Calculated properties

crystal, space group, theory, result, expt.
Na4WO5, P-1, HSE06, theoretical least direct gap 5.07 eV, -
ZrSn₆F₁₆, C2/c, r²SCAN+rVV10, theoretical least direct gap 4.39 eV, -
rock-salt MgS, Fm3̄m, HSE06, theoretical least direct gap 4.83 eV, -
dibasic lead sulfate (Pb₃O₂(SO₄)), P2₁/m, HSE06, theoretical least direct gap 3.94 eV, -
TlCuSe, Pnma, HSE06, theoretical least direct gap 1.02 eV; density 7.97 g/cm³, -
RbReO₂Cl₄, P1, HSE06, theoretical least direct gap 2.41 eV, -
SnF₂, Pbcn, r2SCAN, theoretical least direct gap 3.38 eV, -
CaSnS₂, I4₁/amd, HSE06, theoretical least direct gap 1.03 eV, -
Cu₃NbSe₂S₂, Cmm2, HSE06, theoretical least direct gap 2.95 eV; density 4.66 g/cm³; energy above competing phases -1 meV/atom, -
chalcopyrite CuInTe₂, -, HSE06, theoretical least direct gap 1.02 eV, band gap 0.95 eV
HgI₂, P3̄m1, HSE06, theoretical least direct gap 2.40 eV, HgI2 (P42/nmc): band gap 2.13 eV (300 K)
NbO2F, Cc, HSE06, theoretical least direct gap 3.93 eV, "NbO2F (alloy, Pm-3m): band gap 3.1 eV (diffuse reflectance)"